Calculated properties

MgZn4O5 (space group Cm), +2% biaxial strain in the (100) plane by DFT-PBE → volume 13 Å³/atom
ordered InGa0.5Al0.5S3 (space group P-6m2), at 2 GPa by GLLB-SC → calculated band gap 1.5 eV
In2PSb (space group P-4m2), at 3 GPa by rSCAN → calculated band gap 0.2 eV
NiGa2S4 (space group C2/m), +1% uniaxial strain along [010] by rev-vdW-DF2 → longest distance from S to its first shell of neighbours 2.400 Å, mean transverse strain -0.241 %
Hf$_{5}$C$_{2}$N$_{3}$ (space group C2/m, No. 12), -4.5% biaxial strain parallel to (001) by DFT-PBE → volume 11 Å³/atom
GeSnBr$_{4}$ (space group P4/nmm, No. 129) by rVV10 → density 3.703 g/cm³, mean distance to the nearest neighbour 2.799 Å, lattice constant a 5.552 Å, lattice constant c 14.87 Å, mean distance from the Ge site to its 13 nearest neighbours 4.006 Å
Ga$_{2}$AsBi (space group P3m1, No. 156) by DFT-PBEsol → lowest optical phonon at the zone centre (negative if imaginary) 31.40 cm⁻¹
Cd$_{2}$MgSe$_{3}$ (space group Immm, No. 71) by DFT-r2SCAN → calculated band gap 0.4 eV
Mo2IrCu (space group Pmm2) by PET-OMAD-S (machine-learned potential) → volume 14 Å³/atom
Ni$_{2}$PtZrSi$_{4}$ (space group Pm, No. 6), external pressure of 8 GPa by DFT-r2SCAN → calculated band gap 0.0 eV
ScYN$_{2}$ (space group R$\bar{3}$m, No. 166) by PET-OMat-S (machine-learned potential) → volume 13 Å³/atom
AlGa$_{2}$P$_{2}$As (space group P3m1, No. 156), -3.6% biaxial strain parallel to (0001) by GFN1-xTB (tight binding) → volume 21 Å³/atom
TiSiO$_{4}$ (space group Cmmm, No. 65) by DFT-r2SCAN → calculated band gap 1.5 eV
ZrHf$_{4}$S$_{10}$, 2D slab by DFT (LDA) → ionization potential 6.4 eV
CaF$_{2}$ (space group Pmc2$_{1}$, No. 26), +3.38% shear, axes [100] and [010] by DFT-PBE → lowest optical phonon at the zone centre (negative if imaginary) 92.11 cm⁻¹, mean electronic relative permittivity 2.240 [observed: unstrained CaF2 (fluorite, Fm-3m): electronic permittivity 2.05 (300 K, FT-IR reflectivity and transmittance with Lorentz fit)]
ZnMgO$_{2}$ (space group P4/mmm, No. 123), +2% uniaxial strain parallel to [100] by GW (G0W0@PBE) → calculated band gap 3.5 eV [observed: ZnMgO2 (alloy, P63mc): band gap 4.5 eV (film)]
NiCoB2 (space group P21/m) by PW91 → density of states within about 0.2 eV of the Fermi level 0.492 states/eV per atom
In4GaAlN6 (indium gallium aluminum nitride) (space group P3m1), -1% uniaxial strain along [11-20] by GFN1-xTB (tight binding) → volume 16 Å³/atom
GaIn$_{2}$N$_{3}$ (space group P3m1, No. 156) by DFT-PBEsol → shear modulus (Hill average) 61.25 GPa, Young's modulus (Hill average) 161.3 GPa, elastic constant C11 240.9 GPa, elastic constant C12 100.1 GPa, elastic constant C13 87.08 GPa, elastic constant C33 291.2 GPa
GaAlSc$_{2}$O$_{6}$ (space group R3, No. 146), +1.2% biaxial strain parallel to (0001) by DFT-HSE06 → calculated smallest direct gap 5.929 eV
Ga$_{4}$In$_{4}$SSe$_{7}$ (space group P3m1, No. 156) by r2SCAN+rVV10 (remark: doubtful: it includes the strain energy of another functional's geometry) → formation energy -0.6 eV/atom
MnAuP (space group P$\bar{6}$2m, No. 189) by DFT-PBEsol → magnetic moment 1.1 μB/atom
SnGeSb$_{2}$Te$_{5}$ (space group R3m, No. 160), -3.6% biaxial (0001) strain at constant perpendicular cell length by rev-vdW-DF2 → energy relative to the unstrained cell 24.47 meV/atom, mean in-plane stress, positive in tension -3.495 GPa
LuLaGeI$_{2}$, 2D slab by DFT-PBE → formation energy -1.3 eV/atom